With SevenNet-0 (machine-learned potential), we obtain for neutral antisite Ge on the Si sublattice (Ge$_{Si}$) (site 4 of 4) in Ge3 Si7 (Imm2) (supercell size: 30 atoms, chemical potential limit: Si-rich) an energy of formation of 0.0 eV.

With GGA-PBEsol, we obtain for neutral antisite Br on the P sublattice (Br$_{P}$) in Br1 Hg2 P1 (R3m) (28-atom supercell) (remark: doubtful) an electronic DOS in a window of about ±0.4 eV centered on the Fermi energy of 0.022 states/eV per atom.

Calculations on MoW2O9 (P-3m1) with GGA-PBE (remark: doubtful: the gap is so narrow that the bands may be inverted) yield an electron band mass of 0.21 m₀.

Calculations on a (001) slab of F2 Li1 Rb1 (C2/c) (11.6 Å thick) with GGA-PBEsol yield an E$_{vac}$ − E$_{VBM}$ of 6.1 eV.

Calculations on Rb$_2$SnF$_6$ (rubidium hexafluorostannate(IV)) (P$\bar{3}$m1) with HSE06 hybrid DFT yield a calculated E$_g$ of 7.6 eV.

With PET-OMat-S (machine-learned potential), we obtain for Al1 Ga1 In1 N3 (P2$_1$) a Debye temperature from elastic constants of 577.4 K.

Calculations on NiPt (R-3m) with PET-OMat-S (machine-learned potential) yield a formation enthalpy of -0.1 eV/atom. In the lab, NiPt (P4/mmm) shows a formation enthalpy of -19 kJ/mol (298 K, calorimetry).

Calculations on the (11-20) surface of InGaAlAs3 (P3m1) (8.3 Å film) with rVV10 yield a calculated minimum vertical band gap of 1.146 eV.